First-principles data

[PBEsol] AgPtZn2 (P4/mmm, tetragonal): stiffness matrix element C33 = 162.8 GPa, stiffness matrix element C44 = 60.03 GPa, Drude ħω_p (rms average over x, y and z) = 7.227 eV, basal-plane Drude plasma energy ħω_p = 6.555 eV, intraband plasma energy for polarisation parallel to the c axis = 8.411 eV, orientation-averaged ρλ product = 11.72 10⁻¹⁶ Ω m²
[GW (G0W0 from PBE)] HgYCsBr6 (P312, trigonal), at 1 GPa: theoretical band gap = 3.7 eV
[PET-OMAD-S+D3(BJ) (machine-learned potential)] GaAlSb2 (P3m1), -1% uniaxial strain along [0001]: energy relative to the unstrained structure = 0.851 meV/atom, σ (uniaxial, tension positive) = -0.970 GPa
[HSE06] NbAlCo4 (F-43m): average volume per atom = 12 A^3/atom
[MS0] Ag3IrSc4 (P4/mmm, tetragonal): average volume per atom = 19 A^3/atom
[HSE06] Zn4HgCdS2Te4 (C222, orthorhombic): mass density = 5.756 g/cc, ⟨d_NN⟩ = 2.568 angstrom, cell parameter a = 6.040 angstrom, lattice constant b = 18.17 angstrom, c-axis lattice parameter = 6.040 angstrom, average distance from Cd to its 4 nearest neighbors = 2.790 angstrom
[r2SCAN] InY2C (R-3m, rhombohedral): mean Fermi speed = 3.265 10⁵ m/s, Drude ħω_p (rms average over x, y and z) = 3.393 eV, basal-plane Drude plasma energy ħω_p = 3.874 eV, intraband plasma energy for polarisation parallel to the c axis = 2.124 eV, orientation-averaged ρλ product = 22.06 10⁻¹⁶ Ω m², bulk resistivity × MFP, basal plane = 18.65 10⁻¹⁶ Ω m²
[HSE06+D3(BJ)] BiAsSe3 (R3m, rhombohedral), at 3 GPa: average volume per atom = 23 A^3/atom
[LDA] Al3Ag2CuS6 (C2, monoclinic) (remark: doubtful: it includes the strain energy of another functional's geometry): alloy formation enthalpy from the P-4m2 parent compounds CuAlS2 and AgAlS2 = 9.062 meV/atom
[LDA] SnMgNa2Se4 (I-4, tetragonal) (remark: doubtful: it relaxed to a cell whose proportions differ from the given one's by over 8%): formation energy from the elements = -0.9 eV/atom
[LDA] MnSeF (P3m1, trigonal): DOS within ~0.2 eV of E_F = 0.373 states/eV per atom, mean Fermi speed = 2.904 10⁵ m/s, near-E_F spin polarization = 91.39 %, largest on-site spin moment = 3.581 μ_B
[SevenNet-l3i5 (machine-learned potential)] Cu4PtCoMg2 (I4/mmm, tetragonal) (remark: not the ground state): stiffness matrix element C44 = 78.90 GPa, isotropic Poisson ratio (VRH) = 0.343, aggregate compressional wave velocity V_P = 4.851 km/s, v_t (polycrystal) = 2.374 km/s, elastic Debye temperature θ_D = 333.0 K
[r2SCAN] AuCsO2 (C2/m, monoclinic): m_h* (harmonic average over directions) = 1.408 m₀
[PBEsol] Zr2TiSi2 (P4/mbm, tetragonal): DOS within ~0.2 eV of E_F = 0.988 states/eV per atom, shear modulus (VRH average) = 98.61 GPa, E_VRH = 241.7 GPa, stiffness matrix element C11 = 272.9 GPa, stiffness matrix element C12 = 75.81 GPa, stiffness matrix element C13 = 101.9 GPa
[PBEsol] Zn7S2Se2Te3 (C2/m, monoclinic), constrained to the Sn7S2Se2Te3 lattice (remark: without LO-TO splitting): highest optical phonon frequency at Γ = 355 1/cm
[r²SCAN+rVV10] GaIn3P2Sb2 (Cm, monoclinic), at 1 GPa (remark: doubtful: the gap is so narrow that the bands may be crossed or inverted): theoretical band gap = 0.0 eV
[r2SCAN] Au2K2RbCsSb2 (Pm, monoclinic), -1.5% (001) biaxial strain, out-of-plane dimension fixed: total (electronic + ionic) dielectric constant = 12
[HSE06] Fe2ErSi2 (I4/mmm, tetragonal), (001) in-plane biaxial strain of -2% (remark: doubtful): DOS within ~0.2 eV of E_F = 0.200 states/eV per atom
[LDA] Ni5Pd (P-6m2, hexagonal): average volume per atom = 11 A^3/atom
[LAK] Ir2Ni (Immm): DOS within ~0.2 eV of E_F = 1.050 states/eV per atom, mean Fermi speed = 3.787 10⁵ m/s
[r2SCAN] Lu2C3N6 (C2/m): lowest ω_opt(Γ) (< 0 if imaginary) = 85.18 1/cm, average electronic part of the relative permittivity = 4.336, n_avg (long-wavelength limit, mean over directions) = 2.082
[HSE06] Zr3Sn (Pm-3m): average volume per atom = 22 A^3/atom; vs measured: Zr3Sn (Pm-3n): volume = 22.31 Å³/atom (diffraction)
[r2SCAN] AcRhH6 (R-3m), -3% biaxial strain in the (0001) plane: lowest ω_opt(Γ) (< 0 if imaginary) = 94.96 1/cm
[TASK] ZnMnHg2S2Se2 (Cm, monoclinic) (remark: not the ground state): magnetic moment = 0.6 μ_B/atom